DFT results

Cu2WSe4 (copper tungsten selenide) [No. 121] by DFT (r2SCAN) → ε_elec from r2SCAN 7.29
Ag2Nb4O11 [No. 9] by hybrid DFT (HSE06) → calculated lowest direct bandgap 3.77 eV, theoretical density 6.11 g/cm^3, energy relative to competing phases 24 meV/atom [observed: Ag2Nb4O11 (R3c): smallest direct gap = 3.3 eV (powder, UV-visible diffuse reflectance)]
BiIn2Te3 [No. 71], (103)-oriented surface by DFT (r2SCAN) → electron work function 4.34 eV
CaNd3Pt8 [R3m] by DFT (r2SCAN) → formation energy -1.13 eV/atom
ZrMo2O8 (zirconium(IV) molybdate) [No. 12], (001)-oriented surface by r2SCAN+rVV10 → electron affinity (semilocal DFT) 5.79 eV, ionization potential (semilocal DFT) 9.03 eV
Mg [Fm-3m] by r2SCAN+rVV10 → shear modulus 14 GPa, tensile modulus 38 GPa [observed: Mg (P63/mmc): shear modulus = 17 GPa (298 K, annealed), Young's modulus = 44.8 GPa (298 K)]
Ca5O6Sr [No. 12] by DFT-LDA → static relative permittivity ε_r screening a point charge 16.5
Cu2GaO2(BO3) [P21/c] by DFT (r2SCAN) → largest atom-resolved magnetic moment 0.69 Bohr magnetons, saturation magnetization 0.00 T, E(lowest non-FM order) − E(FM) -3.3 meV per magnetic atom
CdCu2SeSnTe3 [No. 8] by DFT (r2SCAN) → theoretical density 5.93 g/cm^3, energy relative to competing phases 23 meV/atom, cohesive energy of the solid 2.99 eV/atom
Hf4N4Ta [No. 87], (100)-oriented surface by DFT (PBEsol) → surface energy γ 2.57 J m-2
B3Ni4 [No. 62], P interstitial by DFT (r2SCAN) → P-induced change in net cell magnetic moment (one atom added) 0.00 Bohr magnetons
Ag2InTe3 [No. 2], no spin by r2SCAN+rVV10 → volume per atom 31.3 Å3/atom
Ge2HfZn [No. 129], (110)-oriented surface by DFT (r2SCAN) → surface energy γ 1.19 J m-2
CaIn2O4 (calcium indium oxide) [No. 227], face: (1 0 0), atoms: as cut by a search for surface states (r2SCAN) → calculated energy range of the band gap covered by surface states 2.36 eV, calculated extension of filled surface states into the gap from the valence band edge 1.22 eV, calculated energy depth to which empty surface states extend into the bandgap 1.14 eV
InO6SbZn2 [No. 146] by DFT (r2SCAN) → formation energy -1.67 eV/atom
LiCaAlF6 (lithium calcium hexafluoroaluminate) [No. 163] by hybrid DFT (HSE06) → calculated lowest direct bandgap 10.36 eV [observed: band gap = 12.65 eV (Li2ZrF6 type)]
Cu2GaBSe4 [I-4] by a fit to the RPA's screening (on r2SCAN's bands) → inverse screening length 1.27 Å⁻¹
S4SnY6 [No. 63], (130)-oriented surface by DFT (r2SCAN) (remark: on (130), next to Y) → r2SCAN activation energy for dissociation of adsorbed H2 0.07 eV, H2 dissociated-state energy with the fragments next to each other (r2SCAN meta-GGA) -1.17 eV, TS energy for H2 bond scission calculated with the r2SCAN meta-GGA -0.13 eV
BaP3 [No. 12] by DFT (r2SCAN) → formation energy -0.83 eV/atom
pyrochlore samarium dititanate by r2SCAN+rVV10 (remark: 4f levels left out) → calculated band-gap energy 3.31 eV [observed: band gap = 3.5 eV]
BiLaO3 [No. 161], missing O atom by the study of a defect (r2SCAN, against HSE06's band edges) → energy to form one oxygen vacancy in the most reducing (O-poor) limit, with the Fermi level at the centre of the band gap 1.54 eV
O4Sr2Ta [No. 139] by a learned potential, on slabs that it relaxed and DFT didn't → weighted surface energy ⟨γ⟩ from the Wulff construction (slabs optimised with an ML potential, not with DFT) 0.81 J m-2, area fraction of the dominant facet family in the Wulff shape (MLIP-relaxed slabs, no DFT relaxation) 54 %, equilibrium morphology flatness from MLFF-optimised slabs without DFT re-optimisation 1, elongation of the Wulff polyhedron based on surface slabs relaxed by a machine-learned force field instead of DFT 1.06, equilibrium morphology sphericity (slabs optimised by ML potential, not by DFT) 0.93
As3Ge2SbZn2 [No. 5], (111)-oriented surface by r2SCAN+rVV10 (remark: may be polar) → surface energy γ 0.85 J m-2
Ba3Ca3Mo2N8 [No. 19] by DFT (r2SCAN) → incompressibility 68 GPa
NbReTa2 [No. 225] by DFT (r2SCAN) → formation energy -0.28 eV/atom
rock-salt baria [No. 225], (100)-oriented surface by the study of adsorption in HSE06 (starting from r2SCAN's structures) → hybrid-DFT (HSE06) adsorption energy for *H 0.34 eV
CaIrO3-type magnesium metagermanate, (130)-oriented surface by DFT (r2SCAN) → surface energy γ 1.19 J m-2
4H-ZnS [P63mc] by G₀W₀@r2SCAN (with r2SCAN's spin-orbit coupling added) → calculated smallest direct gap from G0W0 with spin-orbit coupling 3.70 eV, calculated G0W0+SOC direct–fundamental gap difference 0.00 eV
Co3Fe2Si [No. 65], (010)-oriented surface by DFT (r2SCAN) → surface energy γ 2.24 J m-2
CuNi2Y6 [No. 71] by r2SCAN+rVV10 → shear modulus 24 GPa, tensile modulus 63 GPa
clinoenstatite (MgSiO3) [P21/c] by hybrid DFT (HSE06) → calculated lowest direct bandgap 6.72 eV [observed: MgSiO3 (enstatite, Pbca): band gap = 8.8 eV (300 K, normal-incidence specular reflectance)]
Ba3Nb4O12 [No. 229], (100)-oriented surface by PET-MAD → MLIP molecular adsorption energy of H2O (MLIP-relaxed structures) -0.88 eV